Computed values

Task: estimate the HSE06 result for the (100) surface of SiGe [I-4m2] (7.9 Å film, hydrogen-capped).
Answer: calculated Eg (direct) 1.840 eV

When GaP0.5As0.5 (alloy, F-43m) is measured, the smallest direct gap is 2.04 eV (polycrystal, 1e+17 carriers per cm³, 300 K, electroreflectance).
Task: estimate the PBEsol result for a (100) slab of ordered GaP0.5As0.5 [#31] (3.9 Å slab).
Answer: calculated Eg (direct) 1.706 eV

Q: What does PBE give for a 2D sheet of ordered Hf0.5Zr0.5Se2 [#12] (thickness of 2 layers)?
A: The calculated Eg (direct) is 0.308 eV.

In experiments on bulk SiO2 (P42/mnm), the optical gap is 8.75 eV (single crystal, 290 K, optical absorption threshold).
Task: estimate the PBEsol result for the (100) surface of SiO2 [Pna21] (10.2 Å film).
Answer: calculated Eg (direct) 2.372 eV